PBEsol gives WPtSi in F-43m, #216 a formation energy per atom of 0.27 eV/atom. PBEsol gives TiTaAl2 in I4/mmm a formation energy per atom of -0.33 eV/atom. SevenNet-0 (machine-learned potential) predicts that NbSiC2 in P-4m2, #115 has a formation energy per atom of 0.00 eV/atom. PET-MAD-S 1.6 (machine-learned potential) predicts that CaSiF6 in Fm-3m has a formation energy per atom of -3.77 eV/atom. As measured, CaSiF6 (tetragonal) has a formation enthalpy of -2824 kJ/mol (298.15 K). PBE predicts that ordered W0.75Mo0.25 in P42/mmc, #131 has a formation energy per atom of 0.09 eV/atom. r2SCAN gives beta-NaN3 (R3m starting geometry) (remark: doubtful) a formation energy per atom of -0.18 eV/atom. Experiment gives NaN3 (R-3m) a formation enthalpy of 21.7 kJ/mol (298.15 K). PBEsol gives Hf2TiC3 in P-3m1 a formation energy per atom of -0.94 eV/atom. PBEsol+SOC predicts that GaBPSb in P3m1, #156 (remark: doubtful: it includes the strain energy of another functional's geometry) has a formation energy per atom of -0.01 eV/atom. r2SCAN gives IrCu2 in I4/mmm, #139 a formation energy per atom of 0.14 eV/atom. PBEsol gives Mg2SiSe4 in Fd-3m a formation energy per atom of -0.78 eV/atom. SevenNet-l3i5 (machine-learned potential) gives D022 TaAl3 in I4/mmm, #139 a formation energy per atom of -0.35 eV/atom. Experiment gives TaAl3 (I4/mmm) a formation enthalpy of -26.1 kcal/mol (298 K). PBEsol predicts that LiGa2Ge in Fm-3m, #225 has a formation energy per atom of -0.04 eV/atom. PBE+D4 predicts that Li2MgAg3 in P-3m1, #164 has a formation energy per atom of -0.16 eV/atom. PET-OMAD-S (machine-learned potential) gives Ta2RuCu in P4mm, #99 a formation energy per atom of -0.11 eV/atom. PBEsol predicts that TlGaPAs in R3m, #160 has a formation energy per atom of -0.05 eV/atom. PBEsol gives NbRu2Ti in Fm-3m a formation energy per atom of -0.46 eV/atom. PBEsol predicts that LiInSe2 in R-3m, #166 has a formation energy per atom of -0.81 eV/atom. LAK predicts that LiAgSb2 in P4/nmm, #129 (remark: doubtful: it includes the strain energy of another functional's geometry) has a formation energy per atom of 0.02 eV/atom. PBEsol predicts that MgSnP in P4/nmm has a formation energy per atom of -0.27 eV/atom. PBE predicts that TiRhCuAl in P4mm has a formation energy per atom of -0.55 eV/atom. PBEsol gives La2Bi in I4/mmm, #139 a formation energy per atom of -0.78 eV/atom. LDA predicts that AgInTe2 in I-42d has a formation energy per atom of -0.21 eV/atom. Measurements on it find a formation enthalpy of -115 kJ/mol (at 298 K, by electromotive force measurements). PBEsol predicts that Nb2MoCN2 in P-6m2, #187 has a formation energy per atom of -0.77 eV/atom. MACE-MPA-0 (machine-learned potential) predicts that TiTaW2 in P4mm, #99 has a formation energy per atom of -0.02 eV/atom.